ScNbN2 (P3m1); DFT-r2SCAN; average DOS within approximately ±0.4 eV of the Fermi level: 0.264 states/eV per atom; total-energy difference E − E(ordered P63/mmc): 237.5 meV per atom
C12H4I4Se2S4 (P-1), at 2 GPa; BEEF-vdW; volume: 17.3 Å³ per atom
Pb4Ga4GeS12 (P-421c), +3.6% biaxial strain in the (001) plane; GW (G0W0@PBE); theoretical electronic band gap: 3.09 eV [expt.: unstrained Pb4Ga4GeS12 (P-421c): band gap 2.35 eV (optical spectrum)]
CaRhPdGe2 (I-4m2); PET-OMat-S (machine-learned potential); lowest zone-center optical phonon frequency (negative if imaginary): 113.8 1/cm
Sn7C (Pmm2); DFT-r2SCAN; volume: 29.6 Å³ per atom
BaW2O6 (P-31m); DFT-PBEsol; elastic modulus C44: 28.81 GPa; VRH Poisson's ratio: 0.391; isotropic aggregate VP: 4.102 km s⁻¹; S-wave velocity of the polycrystalline material: 1.737 km s⁻¹; elastic-constant Debye temperature TD: 235.6 K
CrSeBr (C2/m); DFT (LDA); max. atomic spin moment ms: 2.964 μB; hole effective mass mh* harmonically averaged over directions: 1.766 m_0
Ba2SiO2S2 (P21/m); SOGGA; theoretical electronic band gap: 3.12 eV
ZnGaSnBi3 (Imm2), +2.25% shear strain between [001] and [100]; HSEsol; average DOS within approximately ±0.2 eV of the Fermi level: 0.080 states/eV per atom
hcp Fe (P63/mmc), +2.4% shear strain between [11-20] and [1-100]; PET-OMAD-S (machine-learned potential); strain-induced change in total energy: 3.237 meV per atom; stress in shear: 4.436 GPa
gamma-magnesium orthogermanate; rigid-ion Morse (force field); volume: 10.4 Å³ per atom [expt.: volume 10.01 Å³/atom (diffraction)]
In2SnSe (Amm2); DFT-HSE06 (remark: doubtful: it includes the strain energy of another functional's geometry); ΔEf: -0.21 eV per atom
MoIr3 (P63/mmc); DFT-r2SCAN; average DOS within approximately ±0.2 eV of the Fermi level: 0.577 states/eV per atom
BaCo2Si (Pmmn); DFT-r2SCAN; volume: 20.8 Å³ per atom
Ag3CuS2 (I41/a), +1.6% biaxial strain in the (001) plane, other dimensions held; DD-r2SCANH; theoretical electronic band gap: 1.96 eV [expt.: unstrained Ag3CuS2 (jalpaite, I41/amd): band gap 1.05 eV (298 K, direct)]
PbMoF6 (P312); OFR2; max. atomic spin moment ms: 1.676 μB
Nb6CoRh (Pm-3); DFT-r2SCAN; average DOS within approximately ±0.2 eV of the Fermi level: 0.704 states/eV per atom
SrMgO4 (C2); DFT-r2SCAN; volume: 12.2 Å³ per atom
NaBiAg2Cl6 (R3), at 6 GPa; evGW0@PBEsol; theoretical electronic band gap: 4.83 eV
RbNa2Au3BiSb (R3m); ωB97X; theoretical direct gap Eg,dir: 4.329 eV
PbAu2SiSe4 (I222), on the lattice of BaAu2SiSe4; optB88-vdW; hole effective mass mh* harmonically averaged over directions: 0.466 m_0
Al6C3N2 (R-3m), at 3 GPa; DFT-PBEsol; volume: 11.0 Å³ per atom [expt.: Al6C3N2 (R-3m) at ambient pressure: volume 11.08 Å³/atom (diffraction)]
Y2MnIr4As3 (P-4m2); DFT-PBEsol (remark: not the ground state); ΔEf: -0.68 eV per atom
MoNi7 (Fm-3m); DFT-PBEsol; ΔEf: 0.02 eV per atom